We ran AM05 on SeO2 (space group No. 19) and found that its calculated energy band gap is 3.42 eV.
When ZnHg3Se2Te2 (space group No. 38) (lattice parameters set to Cd3ZnSe2Te2 values) is calculated with DFT-LDA, the calculated energy band gap is 0.00 eV.
We ran TASK on Al3InAs2Sb2 (space group No. 160) and found that its calculated energy band gap is 1.50 eV.
We ran HSE on AgLaCs2I6 (space group No. 164) and found that its calculated energy band gap is 3.62 eV.
We ran CAM-B3LYP on ordered Hg0.25Zn0.75Se (space group No. 160) and found that its calculated energy band gap is 3.55 eV.
When AlCoVLi (space group No. 216) (-1.2% (001) biaxial strain) is calculated with B1WC, the calculated energy band gap is 0.90 eV.
When AlGaNAs (space group No. 156) is calculated with r²SCAN, the calculated energy band gap is 0.00 eV.
When Ga3AlPN3 (space group Pm) (+0.8% uniaxial strain along [100]) is calculated with HISS, the calculated energy band gap is 1.33 eV.
When La2C2N4IBr (space group No. 6) is calculated with HSE, the calculated energy band gap is 3.88 eV.
We ran HSE12s on Au2AlCaBa (space group No. 119) and found that its calculated energy band gap is 0.00 eV.
We ran DD-r2SCANH on lithium niobate-type TiMgO3 ((10-10) biaxial strain, ε_∥ = +2%, ε_⊥ = 0) and found that its calculated energy band gap is 5.82 eV. Experiment gives unstrained TiMgO3 (R-3) a band gap of 3.7 eV (298 K).
When ordered In2Se2.5S0.5 (space group No. 8) is calculated with optB88-vdW, the calculated energy band gap is 0.63 eV.
We ran HSE on w-BN (space group No. 186) (+2.4% strain along the [11-20] axis, no transverse cell relaxation) and found that its calculated energy band gap is 6.54 eV. In experiments on unstrained BN (h-BN, P63/mmc), the band gap is 6.1 eV.
We ran r2SCAN+SOC on MoWNbTa (space group No. 139) ((001) biaxial strain, ε_∥ = -1.5%, ε_⊥ = 0) and found that its calculated energy band gap is 0.00 eV.
We ran HSE12 on CdMg3Se4 (space group Pmm2) and found that its calculated energy band gap is 3.23 eV.
We ran GGA-PBEsol on In4P3As (space group P3m1) and found that its calculated energy band gap is 0.27 eV.
We ran HISS on Cs2TeI4 (space group No. 139) and found that its calculated energy band gap is 2.80 eV.
We ran M05-2X on SnCdAgCuS4 (space group No. 82) and found that its calculated energy band gap is 3.63 eV.
We ran r2SCAN+D3(BJ)-ATM+SOC on Kr (space group No. 223) and found that its calculated energy band gap is 7.67 eV. In experiments on Kr (Fm-3m), the band gap is 11.59 eV.
We ran r²SCAN on GaAgSeTe (space group No. 9) (at 1.5 gigapascals) and found that its calculated energy band gap is 0.84 eV.
When CsLaTe2 (space group R3m) (+2.4% uniaxial strain along [11-20], other dimensions held) is calculated with HSE, the calculated energy band gap is 2.38 eV.
We ran MGGAC on VTiC2 (space group No. 194) and found that its calculated energy band gap is 0.00 eV.
We ran DD-RSH-CAM on B4P3N (space group No. 44) ((010) biaxial strain, ε_∥ = +3%, ε_⊥ = 0) and found that its calculated energy band gap is 0.92 eV.
We ran HSE12s on Si4GeC3 (space group No. 215) and found that its calculated energy band gap is 0.00 eV.